Simulation summary

HfTiWMoSi4 (Pm, No. 6), superlattice with a 2 + 2 repeat
functional: GGA-PBEsol
average volume per atom: 15.1 Å3/atom

K2SeBr6 (Fm-3m)
functional: r²SCAN
calculated energy band gap: 1.87 eV

SnPbCSi (Pmm2, No. 25), superlattice with a 3 + 3 repeat
functional: r²SCAN
average volume per atom: 22.7 Å3/atom

HfSi2C3 (P6_3mc, No. 186)
functional: PET-OMat-S (machine-learned potential)
average volume per atom: 12.4 Å3/atom

Sb2Se3, sheet, two layers, parallel, Se over Sb
functional: optB88-vdW
calculated E_g (direct): 0.486 eV

InSn (P4/nmm), 2 + 2 superlattice
functional: GGA-PBE
ρ_calc: 6.904 g/cm³
average nearest-neighbour interatomic distance: 3.271 angstrom
unit cell dimension a: 3.271 angstrom
unit-cell edge length c: 10.50 angstrom
average distance between In and its 12 nearest neighbours: 3.444 angstrom
average distance between Sn and its 12 nearest neighbours: 3.402 angstrom

MnAs (P6_3/mmc, No. 194)
functional: GGA-PBEsol
calculated energy band gap: 0.00 eV
measured: band gap = 0 eV (a metal, no gap)

BaNi2P2 (I4/mmm, No. 139)
functional: GGA-PBE
E_f: -0.79 eV atom⁻¹

Li2AgAuPd2O4 (Pmm2, No. 25), superlattice with a 1 + 1 repeat
functional: GGA-PBE
ρ_calc: 7.692 g/cm³
average nearest-neighbour interatomic distance: 2.072 angstrom
unit cell dimension a: 3.006 angstrom
cell parameter along the b axis: 4.440 angstrom
unit-cell edge length c: 9.633 angstrom
average distance between Ag and its 2 nearest neighbours: 2.243 angstrom

In2Ga2Sb3P (P-42m, No. 111), superlattice with a 2 + 2 repeat
functional: PET-OMAD-S (machine-learned potential)
bulk elastic modulus: 50 GPa

Sc2Ag4MgAl (P4/mmm), 1 + 1 superlattice
functional: GGA-PBEsol
average volume per atom: 17.8 Å3/atom

PdPtNi2Zn4 (Pmmm, No. 47), superlattice with a 1 + 1 repeat
functional: r²SCAN
density of states N(E) averaged over approximately E_F ± 0.4 eV: 0.279 states/eV per atom

MnCo3 (Pmm2)
functional: GGA-PBE
remark: doubtful
density of states N(E) averaged over approximately E_F ± 0.4 eV: 1.441 states/eV per atom
spin polarisation in the vicinity of the Fermi level: -8.26 %
maximum local spin moment: 1.402 μB
measured: Co0.75Mn0.25 (alloy, Fm-3m): ordered moment = 0.6 μB (for Co, average moment)

2H-CuGaO2 (P6_3/mmc, No. 194)
functional: GGA-PBEsol
remark: doubtful
hole effective mass (harmonic mean over directions): 3.422 m_e

InTe, sheet, double layer, 180° relative rotation, Te facing a hollow of the other layer
functional: LDA
calculated energy band gap: 0.90 eV

BaSnAsI (Pmm2, No. 25)
functional: PW91
remark: doubtful: it includes the strain energy of another functional's geometry
E_f: -0.70 eV atom⁻¹

CaZrIr4 (Pmma, No. 51), superlattice with a 2 + 2 repeat
functional: GGA-PBE
density of states N(E) averaged over approximately E_F ± 0.4 eV: 0.725 states/eV per atom

GaSe, sheet, bilayer, parallel stacking, Se over Se
functional: PBE+D3(BJ)
unit cell dimension a: 3.773 angstrom
average nearest-neighbour interatomic distance: 2.468 angstrom
thickness t measured between outermost atomic centres: 13.45 angstrom
distance between the centres of the two layers: 8.612 angstrom

HfZrTi2Ge4 (Pmm2), 1 + 1 superlattice
functional: PET-MAD-S 1.6 (machine-learned potential)
E_f: -0.48 eV atom⁻¹

FeMoCo3Pt3 (Pmm2, No. 25), superlattice with a 2 + 2 repeat
functional: GGA-PBE
average volume per atom: 13.4 Å3/atom

TiS2, sheet, bilayer, 180° twist, S on top of Ti
functional: vdW-DF-cx
work function: 5.87 eV

PdRuNi2Ge2Si2 (Pm, No. 6), superlattice with a 1 + 1 repeat
functional: GGA-PBE
E_f: -0.43 eV atom⁻¹

Al2B2N2AsP (P-6m2, No. 187), superlattice with a 2 + 2 repeat
functional: PET-OMat-S+D3(BJ) (machine-learned potential)
average volume per atom: 14.3 Å3/atom

SiGeS4 (Pbcm, No. 57), superlattice with a 2 + 2 repeat
functional: r²SCAN+rVV10
remark: doubtful: it includes the strain energy of another functional's geometry
E_f: -0.61 eV atom⁻¹